{"formula": "Ni7Mg", "sg": "Fm-3m", "xc": "r²SCAN", "remark": "doubtful", "bulk modulus [GPa]": 180}
{"formula": "YIn4", "sg": "P2_1/m", "xc": "r²SCAN", "remark": "without LO-TO splitting", "top optical phonon [cm-1]": 158}
{"formula": "C10H24N2NiO6", "sg": "C2", "case": "at 4 GPa", "xc": "optB86b-vdW+U", "largest spin moment on one atom [μB]": 1.789}
{"formula": "thortveitite-type In2Ge2O7", "sg": "C2/m", "xc": "r²SCAN", "density [g/cm³]": 5.637, "mean distance to the nearest neighbour [Å]": 1.818, "lattice constant a [Å]": 6.704, "lattice constant b [Å]": 8.840, "lattice constant c [Å]": 4.956, "β of the conventional cell [°]": 102.4, "experimental value": "a = 6.647, b = 8.773, c = 4.918 Å (300 K, X-ray diffraction, on the paper's own axes)"}
{"formula": "chalcopyrite LiInTe2", "sg": "I-42d", "xc": "MACE-MPA-0+D3(BJ) (machine-learned potential)", "volume [Å³/atom]": 31.6}
{"formula": "CsAs4N3O6", "sg": "P6/mmm", "case": "+3.6% shear strain between [1-100] and [11-20]", "xc": "GGA-PBEsol", "mean electron mass [m_e]": 0.44}
{"formula": "YCoNi3Sn6", "sg": "Cm", "case": "-3% biaxial strain in the (001) plane", "xc": "r²SCAN", "lattice constant a [Å]": 9.072, "lattice constant b [Å]": 9.189, "lattice constant c [Å]": 6.772, "density [g/cm³]": 8.235, "mean distance to the nearest neighbour [Å]": 2.534, "shortest distance from Y to its first shell of neighbours [Å]": 3.137}
{"formula": "NbTa5Mo6", "sg": "Immm", "case": "at 6 GPa", "xc": "r²SCAN", "density of states within about 0.4 eV of the Fermi level [states/eV per atom]": 0.689}
{"formula": "Cu2CdGeS2Te2", "sg": "P1", "xc": "GGA-PBEsol", "energy relative to the Fmm2 order [meV/atom]": 14.01}
{"formula": "GaAl3P3As", "sg": "R3m", "case": "on the lattice of GaAl3P3Sb", "xc": "r²SCAN", "hole mass (harmonic mean over directions) [m_e]": 0.286, "shear modulus (Hill average) [GPa]": 48.76, "Young's modulus (Hill average) [GPa]": 116.8, "elastic constant C11 [GPa]": 136.2, "elastic constant C12 [GPa]": 32.08}
{"formula": "Ni7Hg", "sg": "Fm-3m", "xc": "r²SCAN", "remark": "doubtful", "bulk modulus [GPa]": 190}
{"formula": "TiMoInC", "sg": "P6_3mc", "xc": "PET-OMat-S (machine-learned potential)", "energy of formation [eV/atom]": -0.43}